Simulation summary

| Compound | Symmetry | Case | Theory | Remark | Result | measured |
|---|---|---|---|---|---|---|
| InAlSb2 | P-4m2 | +4.5% shear strain between [001] and [110] | HSE06@PBE | - | calculated smallest direct gap 1.168 eV | - |
| In2TeSe | - | sheet, -2% uniaxial strain in its plane, at right angles to a shortest lattice vector | DFT-r2SCAN | - | energy relative to the unstrained cell 2.334 meV/atom; uniaxial stress, positive in tension -0.991 N/m | - |
| AuCuSn2 | P-3m1 | - | DFT-PBE | - | lowest optical phonon at the zone centre (negative if imaginary) 75.91 cm⁻¹ | - |
| cadmium diiodide | - | freestanding sheet, biaxial in-plane strain ε = +1.6% | DFT (LDA) | - | electron affinity 4.12 eV | - |
| tennantite (Cu12As4S13) | - | (001)-plane biaxial strain: +2%, cell clamped out of plane | DFT-PBEsol | - | density of states within about 0.4 eV of the Fermi level 0.349 states/eV per atom; energy relative to the unstrained cell 6.131 meV/atom; mean in-plane stress, positive in tension 2.937 GPa | - |
| trinickel phosphide | Pm-3m | - | DFT-PBE | - | density of states within about 0.2 eV of the Fermi level 0.985 states/eV per atom; mean Fermi velocity 2.229 10⁵ m/s | - |
| beta-tin(II) selenide | Cmcm | under biaxial strain of +1.6% in the (010) plane | r2SCAN+rVV10 | - | lowest optical phonon at the zone centre (negative if imaginary) -72.27 cm⁻¹ | - |
| Ba6TiV5O18 | P1 | - | PBE+U | - | volume 13.4 Å³/atom | - |
| CsRbSc2Se4 | C2/m | -1.5% uniaxial deformation along [001] | DFT-PBE | - | volume 28.8 Å³/atom | - |
| Li2CuW2O8 | P-1 | +3% strain along the [100] axis, no transverse cell relaxation | DFT-PBE | - | net magnetic moment 0.08 μB/atom | - |
| Sr2PbTiO6 | I4/m | - | DFT-PBEsol | doubtful | hole mass (harmonic mean over directions) 2.285 m_e | - |
| Rb2Co3S4 | Fmmm | - | DFT-HSE06 | - | net magnetic moment 0.33 μB/atom | - |
| Ni3Sn2Sb2 | Cm | - | PET-OMat-S (machine-learned potential) | - | lowest optical phonon at the zone centre (negative if imaginary) 86.09 cm⁻¹ | - |
| C5Si7 | P3m1 | at 4.5 GPa | DFT-PBEsol | doubtful: the k-mesh, or the interpolation on it, may be too coarse | change in volume -2.764 % | - |
| Pt2CuAl | P4/mmm | under biaxial strain of +1% in the (100) plane | DFT-PBE | - | lattice constant c 3.567 Å; density 14.00 g/cm³; mean distance to the nearest neighbour 2.664 Å; shortest distance from Al to its first shell of neighbours 2.664 Å; longest distance from Al to its first shell of neighbours 2.827 Å; strain normal to the (100) plane -1.018 % | - |
| TiIn | P4/mmm | - | PET-OMAD-S (machine-learned potential) | without LO-TO splitting | highest zone-center phonon frequency 229 cm-1 | - |
| SrCaNb2O6 | Fm-3m | - | MACE-MPA-0 (machine-learned potential) | - | bulk modulus 182 GPa | - |
| lithium yttrium fluoride | R-3m | - | HSE06@PBE | - | calculated band gap 8.89 eV | LiYF4 (scheelite, I41/a): band gap 10.3 eV (single crystal) |
| alpha-quartz silicon(IV) oxide | - | - | DFT-PBE | without LO-TO splitting | highest zone-center phonon frequency 1137 cm-1 | highest zone-centre phonon 1157 cm⁻¹ (1.5 K, infrared reflectivity fit) |
| PbSi4C5 | R3m | -1.2% biaxial strain in the (0001) plane | DFT-PBE | - | strain normal to the (0001) plane 0.294 % | - |
| nickel | - | - | DFT-r2SCAN | - | density of states within about 0.2 eV of the Fermi level 1.229 states/eV per atom; mean Fermi velocity 3.567 10⁵ m/s; spin polarisation near the Fermi level -76.90 %; largest spin moment on one atom 0.814 μB | ordered moment 0.6 μB (fcc, for Ni, 0 K, neutron diffraction) |
| ordered W0.5Mo0.5Se2 | - | freestanding sheet | HSE03 | - | electron affinity 3.58 eV | - |
| CoCu2Al | P3m1 | at 10 GPa | RPBE | - | density of states within about 0.2 eV of the Fermi level 0.693 states/eV per atom; mean Fermi velocity 3.208 10⁵ m/s; spin polarisation near the Fermi level -34.42 %; largest spin moment on one atom 0.885 μB | - |
| PbSnO2 | P4/nmm | (001)-plane biaxial strain: +1.6%, cell clamped out of plane | HSE06@PBE | - | calculated smallest direct gap 2.515 eV | - |
| Hf2Ti3CN4 | C2/m | +3% biaxial strain in the (100) plane, other dimensions held | DFT (LDA) | - | mean distance to the nearest neighbour 2.151 Å; shortest distance from N to its first shell of neighbours 2.106 Å; longest distance from N to its first shell of neighbours 2.277 Å | - |
| GeSi2N4 | Pm | +3% uniaxial deformation along [100] | SevenNet-0+D3(BJ) (machine-learned potential) | - | energy relative to the unstrained cell 7.593 meV/atom; uniaxial stress, positive in tension 7.483 GPa | - |
| titanium monoaluminide | R-3m | - | DFT-PBE | - | density of states within about 0.2 eV of the Fermi level 1.126 states/eV per atom; mean Fermi velocity 2.854 10⁵ m/s | - |
| Al2NP | R3m | under biaxial strain of +2.4% in the (0001) plane | TPSS | - | volume 15.7 Å³/atom | - |
| CuSn | P6/mmm | (0001)-plane biaxial strain: +2.4%, cell clamped out of plane | DFT (LDA) | - | density of states within about 0.2 eV of the Fermi level 0.395 states/eV per atom; energy relative to the unstrained cell 14.64 meV/atom; mean in-plane stress, positive in tension 5.011 GPa | - |
| CdSnO2 | - | sheet | DFT (LDA) | - | mean in-plane Young's modulus of the sheet 20.74 N/m | - |
| Cu6ZnBi | Pmm2 | - | DFT (LDA) | - | density of states within about 0.2 eV of the Fermi level 0.283 states/eV per atom | - |
| iron monosulfide | I-4m2 | - | PET-OMat-S (machine-learned potential) | - | volume 16.2 Å³/atom | FeS (P-62c): volume 15.11 Å³/atom (diffraction) |